DFT results

W2SSeTe2 in P3m1, -3% biaxial strain in the (0001) plane; r2SCAN+D3(BJ); lowest optical phonon at the zone centre (negative if imaginary) 23.46 cm⁻¹
TiNb4C2N3 in R-3m, at 7.5 GPa; PW91; calculated band gap 0.0 eV
ordered In0.25Ga0.25Al0.5As0.5Sb0.5 in Pm, (001) in-plane biaxial strain of +2.4%; SevenNet-l3i5 (machine-learned potential); energy relative to the unstrained cell 8.420 meV/atom; mean in-plane stress, positive in tension 1.950 GPa
LaNaS2 in R-3m, constrained to the NaLuS2 lattice; revPBE; hole mass (harmonic mean over directions) 0.749 m_e
ordered W0.75Mo0.25Se2 in Pmm2; vdW-DF; calculated band gap 0.9 eV
ZnCoTe2 in R3m, uniaxially strained by -3% along [1-100]; DFT (PBEsol); density of states within about 0.2 eV of the Fermi level 0.707 states/eV per atom; mean Fermi velocity 3.542 10⁵ m/s; spin polarisation near the Fermi level -13.23 %; largest spin moment on one atom 1.212 μB; energy relative to the unstrained cell 3.593 meV/atom; uniaxial stress, positive in tension -1.385 GPa
Mn2Sb in P4/nmm; DFT (LDA) (remark: not the ground state); density of states within about 0.2 eV of the Fermi level 0.882 states/eV per atom; spin polarisation near the Fermi level -37.92 %; largest spin moment on one atom 3.273 μB [observed: ordered moment 3.87 μB (Cu2Sb type, for Mn, M(II) site)]
Mg6SeTe5 in P3m1, sheared by +1.8% between the [1-100] and [0001] axes; LAK; calculated band gap 2.8 eV
MoCrO6 in P4mm; DFT (PBEsol) (remark: without LO-TO splitting); highest zone-center phonon 1048 cm-1
MoNbSe2Te2, atomically thin sheet; DFT (PBEsol); lattice constant a 3.320 Å; lattice constant b 6.221 Å; mean distance to the nearest neighbour 2.617 Å; height between the outermost atoms 3.959 Å; shortest distance from Se to its first shell of neighbours 2.525 Å; longest distance from Se to its first shell of neighbours 2.620 Å
ordered Ta0.5Nb0.5C in C2/m; DFT (LDA); volume 11 Å³/atom
ZnHgPI in Pmm2, under biaxial strain of +2% in the (001) plane, other dimensions fixed; HSE06@PBE; calculated band gap 2.0 eV
Ti3Gd2Na2O10 in I4/mmm; PBE+U; lattice constant a 3.831 Å; lattice constant c 28.67 Å [observed: a = 3.787, c = 28.278 Å (powder XRD)]
half-Heusler FeVSb; DFT (r2SCAN); Poisson's ratio (Hill average) 0.326; longitudinal speed of sound in a polycrystal 5.796 km/s; transverse speed of sound in a polycrystal 2.943 km/s; elastic Debye temperature 390.7 K
PtK2Br4 in P4/mmm; DFT (r2SCAN); volume 34 Å³/atom
TiSc4N4P in Cm; MACE-MPA-0 (machine-learned potential); lowest optical phonon at the zone centre (negative if imaginary) 107.5 cm⁻¹
GaB3SbAs3 in Ima2; hybrid DFT (HSE06) (remark: doubtful: it includes the strain energy of another functional's geometry); energy relative to the R3m order 9.293 meV/atom
ordered Zr0.25Ti1.75N in Amm2, uniaxially strained by -3% along [001]; DFT (r2SCAN); density of states within about 0.4 eV of the Fermi level 0.471 states/eV per atom; energy relative to the unstrained cell 14.13 meV/atom; uniaxial stress, positive in tension -12.12 GPa
Zn2SSe in P3m1; AM05; calculated band gap 1.5 eV
AlSc2YN4 in Pm, constrained to the YGa2AlN4 lattice; DFT (PBEsol); electron effective mass 0.94 m_e
ordered Si0.5Ge0.25Sn0.25 in P3m1, uniaxially strained by -0.8% along [11-20]; PET-MAD-S 1.6 (machine-learned potential); energy relative to the unstrained cell 0.566 meV/atom; uniaxial stress, positive in tension -0.864 GPa
HgK4CS in R3m; DFT (PBE); volume 31 Å³/atom
ordered ZnGe0.5Si0.5N2 in Pc, uniaxially strained by -0.5% along [001]; DFT (LDA); hole mass (harmonic mean over directions) 1.094 m_e
zinc-blende HfC, uniaxially strained by +2.4% along [111]; SevenNet-l3i5+D3(BJ) (machine-learned potential); energy relative to the unstrained cell 4.231 meV/atom; uniaxial stress, positive in tension 3.692 GPa